DFT results

Crystal	Symmetry	System	Theory	Remark	Highest optical phonon frequency at Γ [cm⁻¹]	experimental value
CaMgTl2Al	I-4m2	-	optB88-vdW	without LO-TO splitting	238	-
orthorhombic SiSe2	-	biaxially strained by +1.5% in the (001) plane	r2SCAN+D3(BJ)	without LO-TO splitting	508	unstrained SiSe2 (bulk chain structure of edge-sharing tetrahedra, Ibam): highest zone-centre phonon 515 cm⁻¹ (Raman)
BAl3As2P2	#6	-	SevenNet-0 (machine-learned potential)	without LO-TO splitting	607	-
BiSnCu	#107	-	rVV10	without LO-TO splitting	111	-
In5Ag	#65	-	PBEsol	without LO-TO splitting	123	-
Ga3ZnAsTe4	#1	-	PET-OMAD-S (machine-learned potential)	without LO-TO splitting	253	-
MnTe2	#58	-	PET-OMat-S (machine-learned potential)	without LO-TO splitting	265	MnTe2 (Pa-3): highest zone-centre phonon 183 cm⁻¹ (single crystal, polarised Raman scattering)
C2H4N2S2	#14	external pressure of 3 GPa	HSE06+D3(BJ)	without LO-TO splitting	3227	-
FeCaSrRaS6	#216	-	PBEsol	without LO-TO splitting	393	-
LuCsO2	#166	-	MACE-MPA-0 (machine-learned potential)	without LO-TO splitting	456	-
TaNb10	C2/m	-	PET-OMat-S (machine-learned potential)	without LO-TO splitting	202	-
VTiSi	#129	-	PBEsol	without LO-TO splitting	413	-
Zn3Hg5S8	Pm	-	Stillinger-Weber (force field)	without LO-TO splitting	436	-
ordered Cd0.25Hg0.5Zn0.25Te	#115	-	PBEsol	without LO-TO splitting	172	-
CuKCs4O2Te	#123	-	SevenNet-l3i5 (machine-learned potential)	without LO-TO splitting	620	-
SnNiFe2	#123	-	PBEsol	without LO-TO splitting	270	-
MoW2ZrC4	#12	-	MACE-MPA-0 (machine-learned potential)	without LO-TO splitting	627	-
TiCa2Se4	#65	-	PBEsol	without LO-TO splitting	264	-
C2H6Hg2O6S2	C2/c	at 1.5 GPa	MACE-MPA-0+D3(BJ) (machine-learned potential)	without LO-TO splitting	3100	-
Cd5ZnS3Se3	P3m1	-	SevenNet-l3i5 (machine-learned potential)	without LO-TO splitting	266	-
AlPt2Ti	#123	(001) biaxial strain, ε∥ = -3%, ε⊥ = 0	rev-vdW-DF2	without LO-TO splitting	382	-
ordered Rb1.5K0.5ZnPb	#6	-	PET-OMAD-S (machine-learned potential)	without LO-TO splitting	203	-
Hf2Al2O7	#12	-	MACE-MPA-0 (machine-learned potential)	without LO-TO splitting	881	-
Mg3Y2Si2	#12	-	PET-OMat-S (machine-learned potential)	without LO-TO splitting	385	-